Simulation summary

Q: What does TM give for beta-MoGe2 (+0.8% uniaxial deformation along [110])?
A: The computed VBM–CBM gap is 0.00 eV.
When unstrained MoGe2 (phase not stated) is measured, the band gap is 0 eV (metallic, no gap).

Task: estimate the mTASK result for CTe2 (space group #205) (external pressure of 2 GPa).
Answer: computed VBM–CBM gap 1.39 eV

Task: estimate the DFT (r2SCAN) result for Ag3InAl2Se6 (space group I-4).
Answer: computed VBM–CBM gap 1.24 eV

Task: estimate the HSEsol result for In4NPAs2 (space group P3m1).
Answer: computed VBM–CBM gap 0.00 eV

Q: What does HSE06+D3 give for GaAlSe2 (space group P-6m2) (-2% biaxial strain in the (0001) plane)?
A: The computed VBM–CBM gap is 2.11 eV.

Task: estimate the r²SCAN+D3(BJ) result for BiAgCs2Cl6 (space group #139).
Answer: computed VBM–CBM gap 2.06 eV
As measured, BiAgCs2Cl6 (double perovskite, Fm-3m) has a band gap of 2.77 eV.

Task: estimate the HSE06+D3 result for SnHf4S3Se7 (space group #156) (-1.6% uniaxial deformation along [1-100]).
Answer: computed VBM–CBM gap 0.78 eV

Q: What does hybrid DFT (HSE06) give for InB3P3As (space group #8) (-0.5% isotropic strain within the (001) plane) (remark: doubtful)?
A: The computed VBM–CBM gap is 0.41 eV.

Q: What does hybrid DFT (HSE06) give for Ta2Ba3NaO9 (space group #164)?
A: The computed VBM–CBM gap is 0.00 eV.

Task: estimate the DFT-LDA result for SnSi2 (space group #6).
Answer: computed VBM–CBM gap 0.17 eV

Q: What does TASK give for Y5CSe4 (space group #87)?
A: The computed VBM–CBM gap is 0.00 eV.

Q: What does PBEsol+D3 give for Al3GaP2As2 (space group #35)?
A: The computed VBM–CBM gap is 1.17 eV.

Q: What does OFR2 give for ordered Hf0.5Zr0.5Se2 (space group #10) (cell parameters taken from ZrTiSe4)?
A: The computed VBM–CBM gap is 0.21 eV.

Q: What does DFT (PBEsol) give for BaAuAg (space group C2/m) (-2.25% uniaxial strain along [100], other dimensions held)?
A: The computed VBM–CBM gap is 0.00 eV.

Q: What does hybrid DFT (HSE06) give for ZnCd5S2Te4 (space group #8)?
A: The computed VBM–CBM gap is 1.38 eV.

Q: What does DFT (PBEsol) give for LaRbS2 (space group #194) (cell parameters taken from RbYbS2)?
A: The computed VBM–CBM gap is 2.02 eV.
Experimentally, LaRbS2 (R-3m) has a band gap of 3.84 eV (doped, band edge in photoluminescence excitation).

Task: estimate the r²SCAN+rVV10 result for Ni3Ge (space group #74) (cell parameters taken from Pt3Ge).
Answer: computed VBM–CBM gap 0.00 eV

Q: What does DFT (r2SCAN) give for LuLiCs2I6 (space group #123) (ordered, space group P4/mmm, 33% unlike pairs)?
A: The computed VBM–CBM gap is 1.72 eV.

Task: estimate the rSCAN result for Pb4SnS2Te3 (space group #107) (-0.8% isotropic strain within the (001) plane).
Answer: computed VBM–CBM gap 0.19 eV

Task: estimate the HSE06+D3(BJ) result for V2Se (space group P4/nmm) (+1.6% uniaxial strain along [001]).
Answer: computed VBM–CBM gap 0.00 eV

Q: What does hybrid DFT (HSE06) give for Sn4HfS7Se3 (space group #156)?
A: The computed VBM–CBM gap is 1.44 eV.

Q: What does M06-SX give for C5FeO5 (space group #15)?
A: The computed VBM–CBM gap is 5.27 eV.

Task: estimate the hybrid DFT (HSE06) result for CrB-type ScSi (ε_biax = +3% in the (100) plane, all other strains zero).
Answer: computed VBM–CBM gap 0.00 eV
Experimentally, unstrained ScSi (Cmcm) has a band gap of 0 eV (metallic, no gap).

Q: What does r²SCAN+D3(BJ) give for LiO2I (space group #138)?
A: The computed VBM–CBM gap is 1.27 eV.